Q: What does r2SCAN give for IrCu5 (R32) (-2.25% biaxial strain in the (10-10) plane)?
A: The density of states within about 0.2 eV of the Fermi level is 0.428 states/eV per atom, the energy relative to the unstrained cell is 9.434 meV/atom and the mean in-plane stress, positive in tension is -5.261 GPa.

Q: What does r2SCAN give for CdPb4Se5 (I4/mmm, no. 139)?
A: The lowest optical phonon at the zone centre (negative if imaginary) is -50.39 cm⁻¹.

Q: What does sX-LDA give for RbLaS2 (R-3m, no. 166)?
A: The volume is 29.4 Å³/atom.
Measurements on it find a volume of 30.54 Å³/atom (293 K, diffraction).

Task: estimate the PET-MAD-S 1.6 (machine-learned potential) result for NbPdSi (Pnma) (+1% uniaxial strain along [100]).
Answer: volume 15.1 Å³/atom

Q: What does PBEsol give for CoNi4 (Immm, no. 71)?
A: The density of states within about 0.2 eV of the Fermi level is 1.314 states/eV per atom, the spin polarisation near the Fermi level is -75.50 % and the largest spin moment on one atom is 1.704 μB.

Task: estimate the rev-vdW-DF2 result for BI3 (P63/m) (at 8 GPa).
Answer: volume 26.9 Å³/atom
Experiment gives BI3 (P63/m) at ambient pressure a volume of 38.96 Å³/atom (diffraction).

Task: estimate the CAM-B3LYP result for AgAuZnSiTe4 (I-4, no. 82).
Answer: volume 30.1 Å³/atom

Task: estimate the MVS result for indium(III) antimonide (InSb) (P63/mmc, no. 194) (at 1 GPa).
Answer: density of states within about 0.2 eV of the Fermi level 0.395 states/eV per atom

Task: estimate the rev-vdW-DF2 result for YAgSi (P-62m, no. 189).
Answer: energy of formation -0.62 eV/atom

Q: What does PBEsol give for YGa2AlN4 (C2/m, no. 12)?
A: The volume is 10.7 Å³/atom.

Task: estimate the PBEsol result for Fe5Pt4Ni (P4/mmm, no. 123) (+1.5% uniaxial strain along [001], other dimensions held) (remark: doubtful).
Answer: energy relative to the unstrained cell 2.902 meV/atom

Q: What does HSE06 give for PbBi2HfO6 (R3, no. 146)?
A: The volume is 15.9 Å³/atom.